Simulation summary

rock-salt AgCl (Fm-3m); r2SCAN0; effective isotropic shear modulus μ: 9.52 GPa; Young's modulus (isotropic average): 26.8 GPa; effective isotropic Poisson ratio: 0.408; C11: 68.4 GPa; C12: 38.5 GPa; C13: 38.5 GPa; vs experiment: shear modulus = 7.94 GPa (rock salt, 295 K, Hill average of single-crystal elastic constants, ultrasonic pulse), Young's modulus = 20 GPa, Poisson's ratio = 0.41 (cerargyrite), C11 = 58.6 GPa (295 K), C12 = 36.4 GPa (rock-salt, single crystal, 300 K)
MnP-type NiSi (Pnma); optB88-vdW; effective isotropic shear modulus μ: 80.7 GPa; Young's modulus (isotropic average): 207 GPa; effective isotropic Poisson ratio: 0.283; C11: 259 GPa; C12: 150 GPa; C13: 93.8 GPa; vs experiment: NiSi (Pnma): Young's modulus = 132 GPa (average for polycrystalline thin film)
Ti2CS (#194); MS2; effective isotropic shear modulus μ: 144 GPa; Young's modulus (isotropic average): 346 GPa; effective isotropic Poisson ratio: 0.200; C11: 356 GPa; C12: 102 GPa; C13: 109 GPa; vs experiment: shear modulus = 125 GPa (hexagonal 211 MAX phase, ceramic, 300 K, ultrasonic echo-pulse), Young's modulus = 316 GPa (polycrystal), Poisson's ratio = 0.16 (ultrasonic pulse-echo sound velocities)
Y3Ga5O12 (Ia-3d); optB86b-vdW; effective isotropic shear modulus μ: 83.2 GPa; Young's modulus (isotropic average): 214 GPa; effective isotropic Poisson ratio: 0.284; C11: 268 GPa; C12: 113 GPa; C13: 113 GPa; vs experiment: shear modulus = 92 GPa (garnet, single crystal, average from measured elastic constants, Brillouin scattering), Young's modulus = 235 GPa (garnet, single crystal, average from measured elastic constants, Brillouin scattering), Poisson's ratio = 0.28 (garnet, single crystal, average from measured elastic constants, Brillouin scattering), C11 = 290.3 GPa (garnet, single crystal, 300 K), C12 = 117.3 GPa (garnet, single crystal, 300 K)